DFT results

| Formula | Symmetry | Case | Functional | Remark | Result | measured |
|---|---|---|---|---|---|---|
| PbSrPI | - | atomically thin sheet | PBE | doubtful: it includes the strain energy of another functional's geometry | E_f -0.99 eV/atom | - |
| palladium tin platinum telluride Pd2SnPtTe4 | No. 2 | superlattice period 2 + 2 | PET-OMAD-S (machine-learned potential) | - | B0 58 GPa | - |
| Co6NiPd intermetallic | No. 25 | superlattice period 1 + 1 | LDA | - | calculated band gap Eg 0.00 eV | - |
| ordered Hf0.5Ti0.5 | No. 187 | superlattice period 3 + 3 | PBEsol | - | density of states within about 0.4 eV of the Fermi energy 1.106 states/eV per atom; isotropically averaged Drude plasma energy 3.401 eV; Drude ħω_p (ab-plane component) 3.652 eV; intraband plasma frequency ωp (E ∥ c) 2.832 eV; directionally averaged resistivity–mean free path product 16.07 10⁻¹⁶ Ω m²; basal-plane ρλ 14.49 10⁻¹⁶ Ω m² | - |
| NbS2 (niobium disulphide) | - | atomically thin sheet, two monolayers stacked with a 180° twist, sulfur over hollow sites | r2SCAN+rVV10 | - | density of states within about 0.2 eV of the Fermi energy 0.855 states/eV per atom; adhesion energy between the two layers 0.367 J/m^2 | - |
| Co3Ni3N2 | P321 | 1 + 1 superlattice | PBE | - | magnetization M 0.26 μB per atom | - |
| GeBi2SeTe3 | - | atomically thin sheet | HSE06 | - | calculated lowest direct bandgap 0.775 eV | - |
| palladium nickel silicide PdNiSi2 | No. 31 | - | SCAN | - | density of states within about 0.4 eV of the Fermi energy 0.274 states/eV per atom | - |
| Zn2Cd2S3Te | No. 25 | - | PBE | - | E_f -0.60 eV/atom | - |
| epsilon-hafnium dihydride | No. 139 | - | PBEsol | - | E_f -0.59 eV/atom | formation enthalpy -142 kJ/mol (H2 reaction calorimetry at 334 K) |
| MoSeTe | - | atomically thin sheet, bilayer, 180° twist, Se on top of Te | HSE06 | - | calculated lowest direct bandgap 1.297 eV | - |
| iron cobalt boride FeCoB2 | No. 38 | - | WC | - | density of states within about 0.4 eV of the Fermi energy 0.644 states/eV per atom; near-EF spin polarization -17.33 %; maximum atom-resolved spin moment 0.807 Bohr magnetons | - |